Computed values

At the DFT (PBE) level, δ-hafnium(III) nitride shows an average volume per atom of 12 Å3/atom. Measurements on it find a volume of 11.53 Å³/atom (diffraction).
At the DFT (PBE) level, ZnSn3O4 (Amm2, No. 38) shows a conduction-band effective mass of 0.37 mₑ.
At the SevenNet-l3i5 (machine-learned potential) level, TeMoO6 (P4mm) shows a lowest ω_opt(Γ) (< 0 if imaginary) of -119.2 cm⁻¹.
At the DFT (PBEsol) level, Hf2ZnSrO6 (P4/mmm, No. 123) (remark: doubtful) shows an orientationally averaged effective hole mass (harmonic average) of 1.500 mₑ.
According to PBE0@PBE, YTaO4 (yttrium orthotantalate) (P-4m2, No. 115) has a calculated VBM–CBM gap of 5.1 eV. When YTaO4 (phase not stated) is measured, the optical gap is 5.0 eV (luminescence excitation spectrum).
At the DFT (PBEsol) level, NiCoFe2 (P4/mmm, No. 123) (+2% biaxial strain in the (001) plane) shows an average volume per atom of 11 Å3/atom.
According to r2SCAN meta-GGA, VNbTaN3 (Pm, No. 6) (+2.4% biaxial strain in the (100) plane) has a maximum first-shell Nb–neighbour separation r_max of 2.256 angstrom and an out-of-plane strain ε⊥ for the (100) orientation of -1.182 %.
According to DFT-LDA, ScB2P3 (Cmcm, No. 63) (remark: doubtful: it includes the strain energy of another functional's geometry) has an E_form of -0.3 eV atom⁻¹.
At the DFT (PBE) level, a 2D slab of Mo2Se3Te (remark: doubtful) shows an EA of 3.6 eV.
At the DFT (PBEsol) level, Y2Ru3Fe3Si4 (P2/m) shows a magnetic moment of 0.3 Bohr magnetons per atom.
According to r2SCAN meta-GGA, Co2PdF6 (Cmce, No. 64) has a magnetic moment of 0.0 Bohr magnetons per atom.
At the r2SCAN+D3(BJ)-ATM level, WSnS3Se (P3m1) shows an average volume per atom of 21 Å3/atom.